First-principles data

| Crystal | Symmetry | Case | measured | Theory | Result |
|---|---|---|---|---|---|
| CrGdC2 | #38 | - | - | r2SCAN meta-GGA | density 7.34 g/cm³; energy above competing phases 83 meV/atom; cohesive energy 5.90 eV/atom; states at Fermi level 0.46 per eV per atom |
| Li4Cs2Te3 | #139 | - | - | r2SCAN meta-GGA | density 4.00 g/cm³; energy above competing phases 16 meV/atom; cohesive energy 2.83 eV/atom |
| BaCl2O8 | #70 | - | volume = 13.84 Å³/atom (298 K, diffraction) | r2SCAN meta-GGA | volume 13.9 Å³/atom |
| Zn3Cs2S4 | #15 | - | - | HSE06 hybrid DFT | net magnetic moment 0.00 μB/atom |
| Zn5Ni3La4 | #6 | - | - | DFT (PBE) | volume 20.6 Å³/atom |
| Co3Rh | P63/mmc | - | - | r2SCAN meta-GGA | largest atomic moment 2.03 μB; magnetisation 1.61 T; size of the spin polarisation at Fermi level 63 %; lead of parallel spins over the best other order 117 meV per magnetic atom |
| SnZrSe3 | #62 | start: r²SCAN | band gap = 1.0 eV (orthorhombic needle-like phase, single crystal, 300 K, spectroscopic ellipsometry) | GW (G₀W₀@r2SCAN) | computed band gap 1.43 eV |
| lizardite (Mg3Si2O9H4) | #157 | - | volume = 9.89 Å³/atom (diffraction) | r2SCAN+rVV10 | volume 9.8 Å³/atom |
| RhNiSr2O6 | #87 | double counting: following, kelvin: 600 | - | PBEsol+DMFT at 600 K | magnetic ions' share of the states at the poorer edge of the gap by DMFT, taken as 0 if there is no gap or a wide band sets it 19 % |
| MnNaO2 | #14 | - | MnNaO2 (C2/m): ordered moment = 2.92 μB (for Mn, neutron powder diffraction) | r2SCAN+U+rVV10 | largest atomic moment 3.32 μB; magnetisation 0.00 T; lead of parallel spins over the best other order -25.6 meV per magnetic atom |
| AlLiNa2H6 | #14 | - | - | r2SCAN meta-GGA | formation energy -0.30 eV/atom |
| MnOF | #92 | transition: Curie | - | r2SCAN+U fit to orders | Curie-Weiss temperature by the fit to orders 182 K; magnon bandwidth by the fit to orders 36 meV; spin-wave stiffness by the fit to orders 43 meV Å² |
| Cr2RbF6 | #10 | - | - | HSE06 hybrid DFT | narrowing of the HSE06 gap on aligning the spins 0.62 eV; HSE06 gap with parallel spins 0.93 eV |
| MgSiF6 | #148 | - | - | G0W0 with the Bethe-Salpeter equation (from r2SCAN) | computed optical gap by G0W0 and the Bethe-Salpeter equation 11.85 eV; energy of the lowest direct exciton by G0W0 and the Bethe-Salpeter equation 11.85 eV; computed binding energy of the exciton that the optical gap counts 1.84 eV |
| CrLiO2 | #186 | - | - | r2SCAN+U | net magnetic moment 0.00 μB/atom |
| Pd3Y4 | #220 | - | - | DFT (PBEsol) | volume 23.2 Å³/atom |